DFT results

GGA-PBEsol run on cubic Zn4CuMn3 [Im-3m, no. 229], -3% biaxial strain in the (111) plane finished: density of states within about 0.4 eV of the Fermi level = 0.545 states/eV per atom, largest spin moment on one atom = 3.120 μB
GGA-PBEsol run on rhombohedral AlInPSb [R3m, no. 160], on the lattice of InAlAsSb (remark: without LO-TO splitting) finished: highest zone-center phonon frequency = 384 cm⁻¹
SevenNet-0 (machine-learned potential) run on cubic manganese telluride [Fm-3m, no. 225], +1% biaxial strain in the (111) plane (remark: not the ground state) finished: energy relative to the unstrained cell = 0.941 meV/atom, mean in-plane stress, positive in tension = 0.640 GPa
revPBE run on tetragonal Al4SbAs2P [P-42m, no. 111], on the lattice of Ga4SbAs2P finished: mean electron effective mass = 0.17 electron masses
GGA-PBEsol run on monoclinic NiFeP2Br2 [Pm, no. 6], -3.6% biaxial strain in the (001) plane, other dimensions held finished: mean distance to the nearest neighbour = 2.228 Å, shortest distance from P to its first shell of neighbours = 2.121 Å, longest distance from P to its first shell of neighbours = 2.183 Å
GGA-PBE run on rhombohedral Ni4Pt [R-3m, no. 166], +2% biaxial strain in the (0001) plane finished: strain normal to the (0001) plane = -1.349 %
r²SCAN run on BiNi2GaO6 [R3] finished: net magnetic moment = 0.0 μB per atom
GFN1-xTB (tight binding) run on monoclinic Ge5C7 [Cm, no. 8], -0.75% biaxial strain in the (010) plane finished: density of states within about 0.4 eV of the Fermi level = 0.170 states/eV per atom
EAM (force field) run on rhombohedral W3Ta [R-3m, no. 166] (remark: doubtful: it relaxed to a cell whose proportions differ from the given one's by over 8%) finished: lowest optical phonon at the zone centre (negative if imaginary) = 54.93 cm⁻¹
PBE+D3(BJ) run on hexagonal ZnCuS2 [P-6m2, no. 187] (remark: doubtful) finished: net magnetic moment = 0.1 μB per atom
GGA-PBEsol run on α′-CoFe finished: volume = 11 Å³ per atom [lab value: volume = 11.66 Å³/atom (diffraction)]
PBE+D3(BJ) run on β-indium(III) selenide finished: formation energy = -0.5 eV per atom [lab value: In2Se3 (hexagonal): formation enthalpy = -343 kJ/mol, or -0.711 eV/atom]